KCrF₃ [I4/mcm, No. 140]
functional: r2SCAN+U
largest atomic magnetic moment: 3.10 μ_B
magnetization: 0.00 T
expt.: KCrF3 (monoclinic perovskite (I112/m), C2/m): ordered moment = 3.34 μB (for Cr, 10 K, neutron powder diffraction)

Sc₂Ni₆B [Fm3̄m, No. 225]
functional: r²SCAN
largest atomic magnetic moment: 0.15 μ_B
magnetization: 0.09 T
unsigned degree of spin polarisation at EF: 48 %
energetic preference for ferromagnetism over the lowest-lying alternative ordering: 3 meV per magnetic atom

ThFe3Ni2 [P6/mmm]
functional: r²SCAN
largest atomic magnetic moment: 2.73 μ_B
magnetization: 1.06 T
unsigned degree of spin polarisation at EF: 66 %
energetic preference for ferromagnetism over the lowest-lying alternative ordering: 8 meV per magnetic atom

ThPt₂Al₂ [P4/nmm, No. 129]
functional: r²SCAN
largest atomic magnetic moment: 0.08 μ_B
magnetization: 0.03 T
unsigned degree of spin polarisation at EF: 4 %
energetic preference for ferromagnetism over the lowest-lying alternative ordering: 4.8 meV per magnetic atom

Y₂MnTe₄ [Fd3̄m, No. 227]
functional: GGA-PBE
largest atomic magnetic moment: 4.24 μ_B
magnetization: 0.00 T
energetic preference for ferromagnetism over the lowest-lying alternative ordering: -10 meV per magnetic atom

FeNiPdPt [P42/mmc]
functional: r²SCAN
largest atomic magnetic moment: 3.47 μ_B
magnetization: 1.10 T
unsigned degree of spin polarisation at EF: 61 %
energetic preference for ferromagnetism over the lowest-lying alternative ordering: 41 meV per magnetic atom

TlWF₆ [R3̄m, No. 166]
functional: HSE
largest atomic magnetic moment: 0.44 μ_B
magnetization: 0.08 T

YMnNi4 [F-43m]
functional: r²SCAN
largest atomic magnetic moment: 4.14 μ_B
magnetization: 0.80 T
unsigned degree of spin polarisation at EF: 73 %
energetic preference for ferromagnetism over the lowest-lying alternative ordering: 30 meV per magnetic atom

Li₂SrMn₂N₂ [I4₁/amd, No. 141]
functional: r²SCAN
largest atomic magnetic moment: 3.08 μ_B
magnetization: 0.00 T
unsigned degree of spin polarisation at EF: 0.0 %
energetic preference for ferromagnetism over the lowest-lying alternative ordering: -165 meV per magnetic atom

Y₂Os₂Al₂B [I4/mmm, No. 139]
functional: r²SCAN
largest atomic magnetic moment: 0.08 μ_B
magnetization: 0.06 T
unsigned degree of spin polarisation at EF: 20 %
energetic preference for ferromagnetism over the lowest-lying alternative ordering: 23 meV per magnetic atom

beta-V₂O(PO₄) [I4₁/amd, No. 141]
functional: r2SCAN+U
largest atomic magnetic moment: 1.92 μ_B
unsigned degree of spin polarisation at EF: 100 %
expt.: V2O(PO4) (C2/c): ordered moment = 1.2 μB (single crystal, for V, 4 K, single-crystal neutron diffraction)

Fe2AlVO6 [P1]
functional: r2SCAN+U
largest atomic magnetic moment: 3.85 μ_B
magnetization: 0.00 T
energetic preference for ferromagnetism over the lowest-lying alternative ordering: -31 meV per magnetic atom

K₄Na₅Rh₂O₉ [P1̄, No. 2]
functional: r²SCAN
largest atomic magnetic moment: 1.48 μ_B
magnetization: 0.00 T
energetic preference for ferromagnetism over the lowest-lying alternative ordering: -5 meV per magnetic atom

VCrNiGa [F-43m]
functional: r²SCAN
largest atomic magnetic moment: 2.11 μ_B
magnetization: 0.00 T
unsigned degree of spin polarisation at EF: 87 %

Cs₂Fe(SO₄)F₂ [P1̄, No. 2]
functional: r2SCAN+U
remark: the magnetic order is undecided
largest atomic magnetic moment: 3.39 μ_B
magnetization: 0.00 T
energetic preference for ferromagnetism over the lowest-lying alternative ordering: 0.0 meV per magnetic atom

MgFe₂O₄ [Cmcm, No. 63]
functional: r2SCAN+U
largest atomic magnetic moment: 3.90 μ_B
magnetization: 0.00 T
energetic preference for ferromagnetism over the lowest-lying alternative ordering: -105 meV per magnetic atom
expt.: MgFe2O4 (spinel, Fd-3m): ordered moment = 2.48 μB (for Fe, Fe3+ on octahedral B site, 14 mol% Mg on A sites, neutron diffraction), saturation magnetisation = 0.138 T (298 K, depends on heat treatment)

MnAuF₅ [P1̄, No. 2]
functional: r2SCAN+U
largest atomic magnetic moment: 3.85 μ_B
magnetization: 0.00 T
unsigned degree of spin polarisation at EF: 0.0 %
energetic preference for ferromagnetism over the lowest-lying alternative ordering: -10.3 meV per magnetic atom

IrTeO6 [R-3]
functional: r²SCAN
largest atomic magnetic moment: 0.92 μ_B
magnetization: 0.00 T
unsigned degree of spin polarisation at EF: 0.0 %
energetic preference for ferromagnetism over the lowest-lying alternative ordering: -74 meV per magnetic atom

PdPO₄ [C2/c, No. 15]
functional: r²SCAN
largest atomic magnetic moment: 0.56 μ_B
magnetization: 0.00 T
energetic preference for ferromagnetism over the lowest-lying alternative ordering: -6 meV per magnetic atom

FeCoRhZn [F4̄3m, No. 216]
functional: r²SCAN
largest atomic magnetic moment: 3.13 μ_B
magnetization: 1.13 T
unsigned degree of spin polarisation at EF: 62 %
energetic preference for ferromagnetism over the lowest-lying alternative ordering: 130 meV per magnetic atom

AgMnF₄ [P1̄, No. 2]
functional: GGA-PBE
largest atomic magnetic moment: 3.18 μ_B
magnetization: 0.49 T
energetic preference for ferromagnetism over the lowest-lying alternative ordering: 8 meV per magnetic atom

CuZnO2 [P42/mmc]
functional: r²SCAN
largest atomic magnetic moment: 0.62 μ_B

Zr5Sb3 [P63/mcm]
functional: r²SCAN
largest atomic magnetic moment: 0.22 μ_B
magnetization: 0.09 T
unsigned degree of spin polarisation at EF: 23 %

V₃MnOs₂Be₂ [C2, No. 5]
functional: r²SCAN
largest atomic magnetic moment: 2.22 μ_B
magnetization: 0.08 T
unsigned degree of spin polarisation at EF: 2 %